DFT results

Task: estimate the DFT-r2SCAN result for SnAgAu6 (space group P-6m2).
Answer: unit cell dimension a 5.872 Å and c 4.857 Å

Task: estimate the DFT-r2SCAN result for In2Ti5N3 (space group R-3m).
Answer: unit cell dimension a 3.060 Å and c 49.30 Å

Task: estimate the r2SCAN+rVV10 result for Ti_Zr in PdZrTe4 (space group P-3m1) (1 in 4).
Answer: unit cell dimension a 3.992 Å, c 12.06 Å, average nearest-neighbor distance at the 6-coordinate dopant site 2.823 Å and volume change per atom -1.282 %

Task: estimate the DFT-HSE06 result for Ga_B in Sr3B2O6 (space group R-3c) (1 in 8).
Answer: unit cell dimension a 9.133 Å, c 12.67 Å, average nearest-neighbor distance at the 3-coordinate dopant site 1.759 Å and volume change per atom 1.843 %

Task: estimate the DFT-PBEsol result for TlAlPo2 (space group I4/mcm).
Answer: unit cell dimension a 8.558 Å, c 6.900 Å, density 8.534 g/cm3, mean nearest-neighbor separation 2.927 Å and avg. distance from Tl to its 10 NNs 3.564 Å

Task: estimate the DFT-r2SCAN result for TiCu2 (space group P63/mmc).
Answer: unit cell dimension a 4.850 Å, c 7.914 Å, density 7.208 g/cm3, mean nearest-neighbor separation 2.539 Å and minimum atomic pair distance r_min 2.391 Å

Task: estimate the r2SCAN+rVV10 result for Sn2ZnCu3O6 (space group P4mm).
Answer: unit cell dimension a 3.819 Å, c 11.77 Å, density 5.702 g/cm3, mean nearest-neighbor separation 1.990 Å and avg. distance from Zn to its 8 NNs 2.389 Å

Task: estimate the DFT-r2SCAN result for ZnNi14Nb (space group P4/mmm).
Answer: unit cell dimension a 5.003 Å and c 7.061 Å

Q: What does DFT-r2SCAN give for Zr_Sc (site 2 of 2) in Al2InSc2N5 (space group I4mm) (1 in 10)?
A: The unit cell dimension a is 3.132 Å, the c is 21.77 Å, the average nearest-neighbor distance at the 6-coordinate dopant site is 2.220 Å and the volume change per atom is 0.518 %.

Task: estimate the DFT-r2SCAN result for K_Ba (site 1 of 2) in LaBa3Te4 (space group Cmmm) (1 in 12).
Answer: unit cell dimension a 9.832 Å, unit-cell parameter b 13.81 Å, c 4.846 Å, average nearest-neighbor distance at the 6-coordinate dopant site 3.626 Å and volume change per atom 0.514 %

Q: What does DFT-r2SCAN give for Mn_Cr in AlCr2Ti2C3 (space group P63/mmc) (8.33% Mn)?
A: The unit cell dimension a is 3.000 Å, the c is 22.72 Å, the average nearest-neighbor distance at the 3-coordinate dopant site is 1.983 Å and the volume change per atom is -0.199 %.

Measurements on HfPt8 (I4/mmm) find a = 8.4, c = 3.955 Å (polycrystal, X-ray diffraction at room temperature).
Q: What does DFT-r2SCAN give for HfPt8 (space group I4/mmm)?
A: The unit cell dimension a is 8.431 Å and the c is 3.962 Å.

Task: estimate the DFT-r2SCAN result for Co substituting for Ir in Mg6IrBi2 (space group P31m) (1 in 6).
Answer: unit cell dimension a 7.989 Å, c 3.706 Å, average nearest-neighbor distance at the 9-coordinate dopant site 2.670 Å and volume change per atom -0.359 %

Task: estimate the DFT-PBEsol result for UNa2Te2O10 (space group C2/m).
Answer: unit cell dimension a 12.70 Å, unit-cell parameter b 3.905 Å and c 8.546 Å

Q: What does DFT-r2SCAN give for Cl_Te (5-fold site) in Sc3Te4 (space group Cmmm) (1 in 16)?
A: The unit cell dimension a is 8.339 Å, the unit-cell parameter b is 11.53 Å, the c is 4.112 Å, the average nearest-neighbor distance at the 5-coordinate dopant site is 2.955 Å and the volume change per atom is -1.145 %.

Q: What does DFT-r2SCAN give for Be_Mg in Cd3Mg2Se2Te3 (space group I-4m2) (1 in 6)?
A: The unit cell dimension a is 4.464 Å, the c is 31.29 Å, the average nearest-neighbor distance at the 4-coordinate dopant site is 2.489 Å and the volume change per atom is -2.516 %.